With SevenNet-0 (machine-learned potential), we obtain for Pb2HgF6 (I4/mmm) a ΔEf of -1.94 eV/atom.

Calculations on AsSbSe3 (Pnma) with PBEsol+D3(BJ)-ATM (remark: doubtful: it includes the strain energy of another functional's geometry) yield a ΔEf of -0.16 eV/atom.

Calculations on hexagonal Ba1 La3 S1 Sb3 (P6̄m2, hexagonal) with PET-OMat-S (machine-learned potential) yield a ΔEf of -1.24 eV/atom.

Calculations on tetragonal Al4 Co1 Ni2 Pt1 (P4/mmm, tetragonal) with r2SCAN yield a ΔEf of -0.72 eV/atom.

With PBEsol, we obtain for Ca2BiTaO6 (P21/c) a ΔEf of -2.55 eV/atom.

Calculations on CaPbSn2O6 (P4/mmm) with PBEsol yield a ΔEf of -1.83 eV/atom.

Calculations on orthorhombic C1 Mo1 N2 Ti2 (Imm2, orthorhombic) with PBE yield a ΔEf of -1.20 eV/atom.

Calculations on orthorhombic ordered WGe₀.₅Si₀.₅O₄ (Cmm2, orthorhombic) with optB86b-vdW yield a ΔEf of -2.07 eV/atom.

With r²SCAN+rVV10, we obtain for rhombohedral Mg1 O3 Pb1 (R3c, rhombohedral) a ΔEf of -1.85 eV/atom.

With PBE+SOC, we obtain for cubic Cd1 In1 Pb1 Pt1 (F4̄3m, cubic) (remark: doubtful: it includes the strain energy of another functional's geometry) a ΔEf of 0.11 eV/atom.

With PBEsol, we obtain for tetragonal Hf1 O3 Sr1 (P4/mbm, tetragonal) a ΔEf of -3.50 eV/atom. Measurements on Hf1 O3 Sr1 (Pnma) find a formation enthalpy of -1784 kJ/mol (298 K, Kubaschewski's thermochemical tables).

Calculations on tetragonal As1 Ba1 Ca2 P1 (P4mm, tetragonal) with PBEsol yield a ΔEf of -1.00 eV/atom.

With rev-vdW-DF2, we obtain for rhombohedral C1 Si1 (R3̄m, rhombohedral) a ΔEf of 0.46 eV/atom. In the lab, C1 Si1 (cubic, beta, F-43m) shows a formation enthalpy of -65.3 kJ/mol (298.15 K).

With SevenNet-l3i5 (machine-learned potential), we obtain for Heusler TiRu₂Al a ΔEf of -0.78 eV/atom.

With PBE, we obtain for orthorhombic B4 Fe13 Tm2 Y2 (Cmmm, orthorhombic) a ΔEf of -0.03 eV/atom.

With r2SCAN, we obtain for tetragonal Cd1 Cl2 F2 Na2 (P4/mmm, tetragonal) (remark: doubtful: it includes the strain energy of another functional's geometry) a ΔEf of -2.11 eV/atom.